1. orthorhombic Mo3Co3Ni2 (Pmm2): SevenNet-l3i5 (machine-learned potential) volume per atom 12.7 Å3/atom
2. orthorhombic CrSi2 (chromium disilicide) (Fddd): DFT (LDA) volume per atom 11.4 Å3/atom; vs experiment: CrSi2 (P6422): volume = 12.02 Å³/atom (diffraction)